{"compound": "SrAu2O2 (strontium gold oxide)", "space_group": "I41/amd", "method": "r²SCAN", "hole mass (in the ab plane) [m_e]": 0.81, "hole mass (along c) [m_e]": 2.6}
{"compound": "C2H16N4O18P2U2", "space_group": "P-1", "method": "r2SCAN+rVV10", "elastic constant (C11) [GPa]": 115, "elastic constant (C12) [GPa]": 17.8, "elastic constant (C13) [GPa]": 17.1, "elastic constant (C22) [GPa]": 36.7, "elastic constant (C23) [GPa]": 17.1, "elastic constant (C33) [GPa]": 38.6}
{"compound": "intermetallic Y3Mn2Fe7", "space_group": "R-3m", "method": "r²SCAN", "plasma frequency [eV]": 2.82, "rms Fermi velocity [×10⁵ m/s]": 3.63, "resistivity times mean free path [×10⁻¹⁶ Ω m²]": 26.1, "lowest plasma frequency [eV]": 2.00, "highest plasma frequency [eV]": 3.15, "resistivity times mean free path along best axis [×10⁻¹⁶ Ω m²]": 21.5}
{"compound": "LaFeCN", "space_group": "P4/nmm", "method": "r²SCAN", "energy of formation [eV/atom]": -0.6}
{"compound": "L11 AgSbTe2", "method": "r2SCAN+rVV10", "remark": "metallic, and in good metals electrons carry most of the heat", "bulk over shear modulus": 2.71, "longitudinal sound speed [km/s]": 3.44, "transverse sound speed [km/s]": 1.71, "mean sound speed [km/s]": 1.92, "Debye temperature [K]": 188, "minimum lattice thermal conductivity [W/(m K)]": 0.42, "observed": "AgSbTe2 (alloy, Fm-3m): longitudinal speed of sound 2.758 km/s (97% dense, ultrasonic pulse-echo), transverse speed of sound 1.629 km/s (97% dense, ultrasonic pulse-echo), mean speed of sound 1.804 km/s (97% dense, Debye average of ultrasonic longitudinal and transverse speeds)"}
{"compound": "Ba3PtS2 (barium platinum sulfide)", "space_group": "Immm", "method": "r2SCAN+rVV10", "energy above hull [meV/atom]": 61, "cohesive energy [eV/atom]": 5.01, "density [g/cm³]": 5.74, "formation energy with spin-orbit coupling [eV/atom]": -1.821}
{"compound": "KCu(HSeO3)2Cl", "space_group": "P2/c", "method": "r2SCAN shifted to the HSE06 gap", "refractive index at long wavelengths": 1.73, "electronic permittivity": 2.98, "refractive index at 589 nm": 1.75, "birefringence at long wavelengths": 0.106, "birefringence at 589 nm": 0.120, "Abbe number": 39}
{"compound": "monoclinic FeAsO4", "space_group": "P21/c", "method": "r2SCAN+U", "largest spin moment within a sphere [μB]": 3.90, "best other order less best altermagnet [meV per magnetic atom]": -11, "observed": "ordered moment 4.01 μB (for Fe, 4.2 K, time-of-flight neutron powder diffraction)"}
{"compound": "Ca2ThNpN4 (calcium thorium neptunium nitride)", "space_group": "P2/m", "method": "r²SCAN", "net moment [μB/atom]": 0.0}
{"compound": "Y2Pt6Sn", "space_group": "C2/m", "method": "r²SCAN", "electrons per atom (filled shells, Y 4d)": 1.9, "band centre from the Fermi level (filled shells, Y 4d) [eV]": -3.18, "electrons per atom (filled shells, Pt 5d)": 9.0, "band centre from the Fermi level (filled shells, Pt 5d) [eV]": -3.42, "electrons per atom (filled shells, Sn 5s)": 1.3, "band centre from the Fermi level (filled shells, Sn 5s) [eV]": -9.05}
{"compound": "Cs3AlP2 (cesium aluminum phosphide)", "space_group": "P21/c", "method": "r2SCAN+rVV10", "mean electron mass [m_e]": 0.41}
{"compound": "intermetallic Y3CoRu2", "space_group": "P4/mmm", "method": "r²SCAN", "volume [Å³/atom]": 20}